- AlGaTa2O8 in Cm: DFT-HSE06 computed band gap 5.63 eV
- Al3 In3 P1 Sb5 in Pmm2, no. 25: DFT-PBEsol (remark: doubtful) extinction coefficient at 589 nm 5.425, refractive index at 193 nm 0.432
- S4 Se4 Sn1 Zr3 in P3m1, no. 156: r2SCAN+rVV10 density of states within about 0.4 eV of the Fermi level 0.139 states/eV per atom
- O3 Sc4 in I4/mmm, no. 139: WC computed band gap 0.00 eV
- FePt3Ni2 in P1, Cm order: DFT-r2SCAN density of states within about 0.4 eV of the Fermi level 0.696 states/eV per atom, spin polarisation near the Fermi level -52.62 %, largest spin moment on one atom 3.341 μB, energy relative to the C2/m order -19.92 meV/atom
- Al1 La2 Ni4 Si3 in P-4m2, no. 115: MACE-MPA-0 (machine-learned potential) lowest optical phonon at the zone centre (negative if imaginary) 80.99 cm⁻¹
- Co1 Fe2 in I4/mmm, no. 139: DFT-PBEsol energy of formation -0.02 eV/atom
- Cr8InGa in P4/m, +1.5% shear strain between [110] and [001]: MS-B86bl net moment 0.00 μB/atom
- NiCuPt in Imma, at 4.5 GPa: DFT-PBEsol computed band gap 0.00 eV
- Co2 Ni1 Pt1 in Pmma, no. 51, under 8 GPa pressure: DFT-PBEsol volume 11.3 Å³/atom
- rhombohedral aluminium carbide in R-3m, no. 166, +1.12% shear deformation between [0001] and [11-20]: DFT-HSE06 computed smallest direct gap 2.917 eV, hole mass (harmonic mean over directions) 0.712 m_e, energy relative to the unstrained cell 0.520 meV/atom, shear stress 1.304 GPa
- Ga1 Ti3 in I4/mmm, no. 139: MS-PBEl (remark: doubtful: it includes the strain energy of another functional's geometry) energy of formation -0.34 eV/atom
- Tl3MnCl5 in I4/mcm: PET-OMat-S (machine-learned potential) (remark: without LO-TO splitting) top optical phonon 283 cm-1
- LiLa2NbO6 in P21/c, +2.4% biaxial strain in the (001) plane: DFT-HSE06 longest distance from La to its first shell of neighbours 2.760 Å, strain normal to the (001) plane -2.225 %
- Ir7 Pt1 in Fmm2, no. 42, [001] axis strained uniaxially by +1.5%: DFT-PBEsol density of states within about 0.2 eV of the Fermi level 1.278 states/eV per atom, energy relative to the unstrained cell 4.747 meV/atom, uniaxial stress, positive in tension 6.849 GPa
- Ca1 O6 Pb2 Ti1 in P4mm, no. 99: SCAN energy of formation -2.22 eV/atom
- Hf6 Pt1 Sn1 in R-3, no. 148: PET-MAD-S 1.6 (machine-learned potential) volume 20.4 Å³/atom
- Ru1 Si1 Zr1 in P4/nmm, no. 129: DFT-PBEsol volume 16.5 Å³/atom; vs experimental value: Ru1 Si1 Zr1 (P-62m): volume 15.78 Å³/atom (diffraction)
- Mo1 Se4 Te2 W2 in P3m1, no. 156, (0001) biaxial strain, ε = +0.75%: HSE06+D3 mean electron mass 0.39 m_e
- Ag4 In3 Sn3 in P2/c, no. 13: DFT-HSE06 volume 24.0 Å³/atom
- Li1 Na1 Ra1 Se4 Sn1 in I-4, no. 82: DFT-HSE06 computed band gap 2.95 eV
- U3O8 in Cmmm, +0.75% biaxial strain in the (010) plane: DFT-HSE06 volume 15.3 Å³/atom; vs experimental value: unstrained U3O8 (C222): volume 15.08 Å³/atom (diffraction)
- In2AlNAs2 in P-3m1: PET-OMAD-S (machine-learned potential) shear modulus (Hill average) 36.36 GPa, Young's modulus (Hill average) 96.24 GPa, elastic constant C11 137.1 GPa, elastic constant C12 74.74 GPa, elastic constant C13 62.21 GPa, elastic constant C33 145.8 GPa
- Al4 Fe1 Sc2 Sn2 in I4/mmm, no. 139: DFT-HSE06 lowest optical phonon at the zone centre (negative if imaginary) 66.45 cm⁻¹
- C6 Cl4 S4 in P21/c, no. 14, uniaxial strain ∥ [001]: +2.4%, transverse dimensions constant: rVV10 computed band gap 0.99 eV
- Al4 As2 Ga1 In1 Sb4 in Cm, no. 8: DFT-PBEsol volume 27.9 Å³/atom
- Cs1 F2 I1 in R-3m, no. 166: HLE17 (remark: doubtful) hole mass (harmonic mean over directions) 3.193 m_e
- Cd1 Pb3 Se4 in I4/mmm, no. 139, I4mm atomic arrangement: DFT-HSE06 density of states within about 0.4 eV of the Fermi level 0.025 states/eV per atom
- CaCoRuGe2 in F222, F222 order: DFT-r2SCAN density of states within about 0.4 eV of the Fermi level 0.491 states/eV per atom, energy relative to the I-4m2 order -6.795 meV/atom
- As1 Br2 Cl1 Pb3 in P4/mmm, no. 123: DFT-PBEsol (remark: doubtful: differences from other cells or methods may come from unequal k-meshes, smearings or other settings) elastic constant C44 9.39 GPa
- ordered Sr0.5Ca0.5LaAgSe3 in Pm, no. 6, keeping the SrCaLa2Ag2Te6 lattice: DFT-HSE06 mean distance to the nearest neighbour 2.943 Å, mean distance from the Se site to its first shell of neighbours 3.069 Å
- Mo4 W3 in Fmm2, no. 42, [001] axis strained uniaxially by -0.8%: MACE-MPA-0 (machine-learned potential) volume 15.8 Å³/atom